According to PET-MAD-S 1.6 (machine-learned potential), Pt2AgAu (P2/m) (+2% biaxial strain in the (001) plane) has a V/N of 16.5 A^3/atom. According to PET-OMat-S (machine-learned potential), Al5P2AsSb2 (R3m) (-3% biaxial strain in the (0001) plane) has an elastic strain energy of 18.44 meV per atom and an avg. in-plane stress (+ = tension) of -4.094 GPa. At the HSE level, the Sr-Y-Sn compound SrYSn₄ (I4̄m2) shows a formation energy of -0.39 eV per atom. Measurements on unstrained GaAs (F-43m) find a volume of 22.59 Å³/atom (diffraction). At the HSE level, SC16 gallium arsenide (+2% axial strain in the [001] direction) shows a V/N of 21.4 A^3/atom. According to r²SCAN, dimolybdenum carbide (Mo₂C) (P3̄m1) has a min. optical phonon freq. at Γ (imag. as negative) of 192.6 cm^-1. According to GGA-PBEsol, BaSrSe₂O₈ (P3̄m1) has an electron band mass of 0.53 m₀. According to revM11, KNaTl₂I₄ (potassium sodium thallium iodide) (P2/m) (+3% axial strain in the [100] direction) has a calculated E_g (direct) of 7.648 eV. According to LAK, the Ta-Ir-Ga compound TaIr₂Ga (I4/mmm) (remark: doubtful: it includes the strain energy of another functional's geometry) has a formation energy of -0.71 eV per atom. According to GGA-PBEsol, MgZnSc4O8 (R3m) has a formation energy of -3.15 eV per atom. According to PBEsol0, Bi₂GeSb₂Te₇ (P3̄m1) has a calculated E_g (direct) of 1.111 eV. According to GGA-PBEsol, AuCuIn₂Te₄ (gold copper indium telluride) (I4̄2m) has a C44 of 24.78 GPa, a Poisson's ratio (Hill) of 0.342, a longitudinal acoustic velocity (polycrystalline average) of 3.337 km s⁻¹, a polycrystalline transverse sound velocity of 1.635 km s⁻¹ and a Θ_D (elastic) of 173.9 K. According to r²SCAN, LaRuGe₂ (lanthanum ruthenium germanide) (R3̄m) has a V/N of 20.5 A^3/atom. At the rVV10 level, IO2F (Cc) (+3% biaxial strain in the (010) plane) shows an elastic strain energy of 3.818 meV per atom and an avg. in-plane stress (+ = tension) of 1.197 GPa. According to GGA-PBEsol, Cs₂Mg₂Au₂Se₃S (Cm) has a static dielectric constant ε_0 of 10.3. At the BLYP level, Sc2NiZn (Fm-3m) shows a formation energy of -0.47 eV per atom. At the r²SCAN level, MoCdInF₆ (molybdenum cadmium indium fluoride) (P312) (remark: doubtful: two programs disagree under PBEsol) shows a c lattice constant of 5.514 Å. According to GGA-PBEsol, the Mg-Y-Cu compound MgY₂Cu (P4/mmm) (in the unit cell of MgY₂Ag) has a calculated electronic band gap of 0.00 eV. At the PBEsol+D3(BJ) level, CsLiTe (cesium lithium telluride) (P4/nmm) shows a formation energy of -1.22 eV per atom. At the r²SCAN level, Na₂CdI₄ (sodium cadmium iodide) (Cmmm) shows a mean electronic dielectric constant ε_∞ of 3.572 and an orientationally averaged refractive index in the long-wavelength limit of 1.890. At the r²SCAN level, the Ti-Hf-Al compound Ti₆HfAl (P6̄m2) shows a min. optical phonon freq. at Γ (imag. as negative) of 82.33 cm^-1. At the DFT-LDA level, C49 TiSi2 (Cmcm) (+2% biaxial strain in the (100) plane) shows a min. optical phonon freq. at Γ (imag. as negative) of 193.8 cm^-1. According to HSE, ordered In₀.₅Al₀.₅Pb (P4/mmm) (remark: doubtful: it relaxed to a cell whose proportions differ from the given one's by over 8%) has a density of states within about 0.2 eV of the Fermi energy of 0.461 states/eV per atom and a mean Fermi speed of 9.958 10⁵ m/s. According to HSE, NaRhTe₂ (sodium rhodium telluride) (R3m) has a calculated electronic band gap of 0.62 eV. At the GGA-PBEsol level, ordered In₀.₂₅Al₀.₇₅Sb (Pmm2) shows a min. optical phonon freq. at Γ (imag. as negative) of 43.56 cm^-1, an average lattice thermal conductivity at 300 K of 15.25 W m⁻¹ K⁻¹ and a directionally averaged lattice thermal conductivity at 300 K without isotope scattering of 15.38 W m⁻¹ K⁻¹.